{"formula": "RbAgCdSe₂", "sg": "I-4m2", "xc": "DFT-HSE06", "volume [Å³/atom]": 28}
{"formula": "Sn₃Pb₃Se₂Te₄", "sg": "Pm", "xc": "PET-OMat-S (machine-learned potential)", "volume [Å³/atom]": 33}
{"formula": "Ba2FeRuO6", "sg": "Fm-3m", "xc": "DFT-PBEsol", "density of states within about 0.4 eV of the Fermi level [states/eV per atom]": 0.569, "spin polarisation near the Fermi level [%]": 42.81, "largest spin moment on one atom [μB]": 3.665}
{"formula": "Co₃Pt", "sg": "I4/mmm", "xc": "MACE-MPA-0 (machine-learned potential)", "volume [Å³/atom]": 12}
{"formula": "Au₃InSb₂", "sg": "I4/mmm", "xc": "SevenNet-0 (machine-learned potential)", "remark": "doubtful: it relaxed to a cell whose proportions differ from the given one's by over 8%", "formation energy [eV/atom]": -0.1}
{"formula": "PbFCl-type LaSF", "xc": "DFT-HSE06", "volume [Å³/atom]": 19, "observed": "volume = 18.96 Å³/atom (diffraction)"}
{"formula": "VCoIrSi₃", "sg": "R3m", "case": "superlattice with 1/1 periodicity", "xc": "SevenNet-0 (machine-learned potential)", "remark": "doubtful: it relaxed to a cell whose proportions differ from the given one's by over 8%", "volume [Å³/atom]": 14}
{"formula": "ScIr2Ge", "sg": "I4/mmm", "xc": "DFT-PBEsol", "bulk modulus [GPa]": 217}